NbO<sub>8</sub>TaY<sub>2</sub> (space group C2, monoclinic), +3% strain along [010], no Poisson relaxation by DFT-r2SCAN => calculated band gap 4.12 eV
Ba<sub>2</sub>GeTe<sub>3</sub> (space group P-3m1, trigonal), in the unit cell of Pb<sub>2</sub>GeTe<sub>3</sub> by DFT-PBE => calculated band gap 0.37 eV
tungsten trioxide (space group P4/nmm, tetragonal), +2.25% strain along [001], no Poisson relaxation by GW (G0W0@PBE) => calculated band gap 1.15 eV; vs observed: unstrained WO3 (phase not stated): band gap 2.8 eV (indirect, approximate)
Mn<sub>2</sub>O<sub>7</sub>Ta<sub>2</sub> (space group Fd-3m, cubic), non-spin-polarized by DFT-PBE => calculated band gap 0.00 eV
Ge<sub>2</sub>N<sub>2</sub>O (space group Cmc2<sub>1</sub>, orthorhombic) by PW91 => calculated band gap 2.43 eV
AlC<sub>3</sub>Nb<sub>4</sub> MAX phase, +1.5% strain along [1-100], no Poisson relaxation by DFT-r2SCAN => calculated band gap 0.00 eV; vs observed: unstrained AlC3Nb4 (Ti4AlN3 type, P63/mmc): band gap 0 eV (metallic, no gap)
potassium aluminum molybdate (space group P-3m1, trigonal), under an applied pressure of 1.5 GPa by DFT-PBEsol => calculated band gap 3.95 eV
C<sub>3</sub>Ta<sub>2</sub>V (space group C2/c, monoclinic) by DFT (LDA) => calculated band gap 0.00 eV
ordered Cd<sub>0.25</sub>Zn<sub>0.75</sub>O (space group Cm, monoclinic) by HSE06@PBE => calculated band gap 1.96 eV; vs observed: Cd0.25Zn0.75O (alloy, P63mc): band gap 2.46 eV (film, near-band-edge luminescence)
Fe<sub>2</sub>MnNi<sub>3</sub> (space group Pmma, orthorhombic), +1.5% strain along [001], no Poisson relaxation by DFT-PBE => calculated band gap 0.00 eV
Ge<sub>3</sub>Si<sub>2</sub>Sn<sub>7</sub> (space group P3m1, trigonal), -2.4% strain applied along the [1-100] axis by DFT-PBEsol => calculated band gap 0.00 eV
Pd2Pt2GeSi (space group P-6m2), on the lattice of Pd2Ni2GeSi by DFT-PBE => calculated band gap 0.00 eV
hexagonal lithium phosphide (space group P6<sub>3</sub>/mmc, hexagonal) by revPBE+D3(BJ) => calculated band gap 0.60 eV
Si<sub>2</sub>Sn (space group Fm-3m, cubic) by PW91 => calculated band gap 0.00 eV
CNNbZr (space group R3m, rhombohedral), +3% strain applied along the [11-20] axis by DFT-PBE => calculated band gap 0.00 eV
Mg<sub>3</sub>Se<sub>2</sub>Te (space group P3m1, trigonal), biaxially strained by -0.75% in the (0001) plane by revPBE => calculated band gap 1.82 eV
TaHfS3Te (space group P3m1), at 0.5 GPa by r2SCAN+rVV10 => calculated band gap 0.00 eV
ordered Ta<sub>0.5</sub>Nb<sub>0.5</sub>N (space group P-6, hexagonal), biaxially strained by -1% in the (0001) plane by DFT-PBEsol => calculated band gap 0.00 eV
O<sub>7</sub>Sn<sub>2</sub>Ta<sub>2</sub> (space group Fd-3m, cubic) by DFT-PBEsol => calculated band gap 1.49 eV
GaSbBr6, sheet by HSE06@PBE => calculated band gap 2.95 eV
ordered AlP<sub>0.5</sub>As<sub>0.5</sub> (space group R3m, rhombohedral), biaxially strained by -1.2% in the (11-20) plane by PBE0@PBE => calculated band gap 2.55 eV
ordered PbS<sub>0.5</sub>Se<sub>0.5</sub> (space group R-3m, rhombohedral), -0.5% strain applied along the [1-100] axis by DFT-HSE06 => calculated band gap 0.89 eV; vs observed: unstrained PbS0.5Se0.5 (alloy, Fm-3m): band gap 0.33 eV (300 K)
AlCa<sub>2</sub>O<sub>6</sub>Ta (space group I4/m, tetragonal), under an applied pressure of 16 GPa by DFT (LDA) => calculated band gap 4.21 eV
cinnabar mercury telluride by DFT-r2SCAN => calculated band gap 0.97 eV; vs observed: HgTe (F-43m): band gap 0 eV (a semimetal, at an unstated temperature)